First-principles data

Calculations on La2O7Ti2 (C2/m, No. 12) with GGA-PBEsol yield a formation energy of -3.38 eV per atom.
Calculations on CaCuF6 (C2/m, No. 12) with GGA-PBEsol yield a formation energy of -2.07 eV per atom.
Calculations on Ge2MoV2 (P4/mbm, No. 127) (+1% (110) biaxial strain) with HSEsol yield a density of states within about 0.2 eV of the Fermi level of 0.530 states/eV per atom, an energy relative to the unstrained cell of 3.239 meV/atom and a mean in-plane stress, positive in tension of 3.629 GPa.
Calculations on Mn3N2 (I4/mmm) with GGA-PBEsol yield a volume of 9.3 Å³ per atom.
Calculations on La2PdPt (Pmc2_1, No. 26) with r²SCAN yield a density of states within about 0.2 eV of the Fermi level of 0.629 states/eV per atom.
With LDA, we obtain for Pd2Si2U (I4/mmm, No. 139) ((001) biaxial strain, ε∥ = +3.6%, ε⊥ = 0) a net magnetic moment of 0.00 μB per atom.
Calculations on Ac2HfN2O2 (I4/mmm) with GGA-PBEsol yield a shear modulus (Hill average) of 82.35 GPa, a Young's modulus (Hill average) of 210.5 GPa, an elastic constant C11 of 297.1 GPa, an elastic constant C12 of 66.15 GPa and an elastic constant C13 of 99.78 GPa.
With DD-r2SCANH, we obtain for LaNbO4 (I4_1/amd, No. 141) a theoretical band gap of 6.91 eV. In the lab, LaNbO4 (C2/c) shows an optical gap of 4.35 eV (from a fit that allows for excitons, at an unstated temperature, by diffuse reflectance, on a powder).
Calculations on NaCl-type CdTe (+0.75% (110) biaxial strain) with GGA-PBEsol yield a density of states within about 0.2 eV of the Fermi level of 0.474 states/eV per atom, a mean Fermi velocity of 5.820 10⁵ m/s, an energy relative to the unstrained cell of 0.618 meV/atom and a mean in-plane stress, positive in tension of 0.591 GPa.
Calculations on AlB2-type CrB2 (P6/mmm) (+1.5% biaxial strain in the (0001) plane) with LDA yield a density of states within about 0.2 eV of the Fermi level of 0.822 states/eV per atom, a mean Fermi velocity of 2.892 10⁵ m/s, a largest spin moment on one atom of 0.000 μB, an energy relative to the unstrained cell of 5.813 meV/atom and a mean in-plane stress, positive in tension of 9.124 GPa. In experiments on unstrained CrB2 (hexagonal C32 (AlB2-type), P6/mmm), the ordered moment is 0.5 μB (single crystal, for Cr, neutron scattering).
Calculations on C6H4S4 (P21/c) (at 4.5 GPa) with mTASK yield a theoretical band gap of 1.53 eV.
With MACE-MPA-0 (machine-learned potential), we obtain for Ge7Si (P-4m2, No. 115) (-2.4% (001) biaxial strain) a volume of 22.3 Å³ per atom.
With LDA, we obtain for Mo2TaTe8Ti (P-6m2, No. 187) a theoretical band gap of 0.00 eV.
With r²SCAN, we obtain for Ba2Bi2Mg (Cmc2_1, No. 36) (uniaxially strained by -2.4% along [010], zero transverse strain) a mean distance to the nearest neighbour of 3.178 Å, a shortest distance from Mg to its first shell of neighbours of 2.946 Å and a longest distance from Mg to its first shell of neighbours of 3.098 Å.
With HSE, we obtain for Ga8SeTe3 (Amm2, No. 38) a density of states within about 0.4 eV of the Fermi level of 0.239 states/eV per atom.
Calculations on As5In6P (R3, No. 146) with SCAN+rVV10 yield an onset of strong absorption (10 per μm) of 1.932 eV, a reflectance at 589 nm of 35.75 %, a refractive index at 589 nm of 3.815, an extinction coefficient at 589 nm of 0.752, a refractive index at 193 nm of 1.197 and an extinction coefficient at 193 nm of 2.383.
With LDA+U, we obtain for O4Os (I-42m, No. 121) a theoretical band gap of 2.88 eV.
With WC, we obtain for GaNi2S3 (Cc, No. 9) (remark: doubtful: it includes the strain energy of another functional's geometry) a formation energy of -0.55 eV per atom.
With HSE, we obtain for Ir8MnRe (P4/m, No. 83) (120-degree spiral spin configuration) a theoretical band gap of 0.00 eV.
With GGA-PBEsol, we obtain for Ti4NiGaN2 (P-6m2) (-1.5% uniaxial strain along [1-100]) a density of states within about 0.2 eV of the Fermi level of 0.697 states/eV per atom, an energy relative to the unstrained cell of 2.295 meV/atom and a uniaxial stress, positive in tension of -3.860 GPa.
Calculations on Cd2MgTe4Zn (R3m, No. 160) (R3m atomic arrangement with 30% mixed pairs) with PET-OMat-S (machine-learned potential) yield a shear modulus (Hill average) of 13.80 GPa, a Young's modulus (Hill average) of 36.68 GPa, an elastic constant C11 of 57.06 GPa, an elastic constant C12 of 26.27 GPa, an elastic constant C13 of 22.88 GPa and an elastic constant C33 of 64.18 GPa.
Calculations on Br3NaSn (P1, No. 1) with r2SCAN+rVV10 (remark: doubtful: it includes the strain energy of another functional's geometry) yield an energy relative to the Cmc21 order of -5.478 meV/atom.
Calculations on Se2W (P-6m2, No. 187) (+1.5% (0001) biaxial strain) with r2SCAN+D3(BJ) yield a hole mass (harmonic mean over directions) of 0.816 m_e, an energy relative to the unstrained cell of 6.625 meV/atom and a mean in-plane stress, positive in tension of 3.335 GPa. Experimentally, Se2W (single layer, P63/mmc) has a hole mass of 0.54 m_e (monolayer, film, ARPES).
With PET-MAD-S 1.6 (machine-learned potential), we obtain for MgPb4SSe4 (I4/m) a volume of 27.4 Å³ per atom.
Calculations on Mo4Co3Ni3 (P3m1) with r²SCAN yield a formation energy of 0.27 eV per atom.
With SCAN, we obtain for wolframite NiO4W (ε_[010] = +4.5%, uniaxial) a theoretical band gap of 1.96 eV. Experiment gives unstrained NiO4W (wolframite, P2/c) a band gap of 2.97 eV.
Calculations on CsO2Rb (C2, No. 5) (C2 atomic arrangement with 62% mixed pairs) with GGA-PBEsol yield a volume of 23.5 Å³ per atom.
With r²SCAN, we obtain for Al2La8S3Sb2Se (C2/m, No. 12) a formation energy of -1.58 eV per atom.
Calculations on Mn3TaZr2 (P4/mmm, No. 123) (ε_[001] = -0.8%, uniaxial) with r²SCAN yield a density of states within about 0.2 eV of the Fermi level of 1.158 states/eV per atom and a largest spin moment on one atom of 2.938 μB.
Calculations on CdN2Zr (I4_1/amd, No. 141) (lattice fixed to that of MgZrN2) with HSEsol yield a theoretical band gap of 1.12 eV.
With LDA, we obtain for ZnGa2SiO6 (P-6m2) (remark: doubtful: it includes the strain energy of another functional's geometry) a formation energy of -2.10 eV per atom.
Calculations on GeH2Sr3 (Cmcm, No. 63) with r2SCAN+rVV10 yield a volume of 25.1 Å³ per atom.